Calculations on MoSi2-type CuHf2 in I4/mmm, no. 139 with PET-MAD-S 1.6 (machine-learned potential) (remark: without LO-TO splitting) yield a top optical phonon of 160 cm⁻¹.

Calculations on a sheet of W2SSe3 with SCAN (remark: doubtful) yield an ionization potential of 5.6 eV.

Calculations on GaSrGeH in P3m1, no. 156 ((10-10) in-plane biaxial strain of +2%, no out-of-plane cell relaxation) with GGA-PBEsol (remark: without LO-TO splitting) yield a top optical phonon of 1070 cm⁻¹.

Calculations on LiAlSi2N4 in I-4 with PET-OMAD-S+D3(BJ) (machine-learned potential) yield a volume of 9 Å³ per atom.

With LDA, we obtain for CdSO3 in P21/m, no. 11 a calculated band gap of 2.4 eV.

Calculations on BiSn in R-3m, no. 166 with r²SCAN yield an energy of formation of 0.3 eV per atom.

With GGA-PBEsol, we obtain for HfSr2GeO6 in Fm-3m, no. 225 (at the lattice parameters of Sr2HfSnO6) (remark: doubtful) a hole mass (harmonic mean over directions) of 1.229 m_e.

Calculations on V3ZrSi8 in C222, no. 21 with GGA-PBEsol yield a density of states within about 0.4 eV of the Fermi level of 0.421 states/eV per atom.

With PBE+D3(BJ), we obtain for Ga2B2N3P in P3m1, no. 156 (at the lattice parameters of Al2B2N3P) a density of states within about 0.2 eV of the Fermi level of 0.211 states/eV per atom.

Calculations on a two-dimensional structure of GeBi2Se2Te2 (in-plane uniaxial ε = -2%, ⊥ shortest lattice translation) with optB88-vdW (remark: doubtful) yield an ionization potential of 4.6 eV.

Calculations on InC in P63mc, no. 186 (at the lattice parameters of InN) with r²SCAN yield a density of states within about 0.2 eV of the Fermi level of 0.747 states/eV per atom and a mean Fermi velocity of 4.541 10⁵ m/s.

Calculations on SnP3 in R-3m, no. 166 (at a pressure of 8 GPa) with GGA-PBE yield a density of states within about 0.2 eV of the Fermi level of 0.210 states/eV per atom.

Calculations on RuCuBaAs2 in I-4m2, no. 119 (under biaxial strain of +1% in the (001) plane) with GGA-PBE yield a density of states within about 0.2 eV of the Fermi level of 0.730 states/eV per atom, an energy relative to the unstrained cell of 1.097 meV/atom and a mean in-plane stress, positive in tension of 0.878 GPa.

With vdW-DF-cx, we obtain for HgZnSeTe in R3m a calculated band gap of 0.0 eV.

Calculations on γ-GeTe in Pnma with LDA yield a volume of 26 Å³ per atom. When GeTe (Fm-3m) is measured, the volume is 26.81 Å³/atom (diffraction).

Calculations on MoSSe in P-3m1, no. 164 with optB86b-vdW yield a volume of 19 Å³ per atom.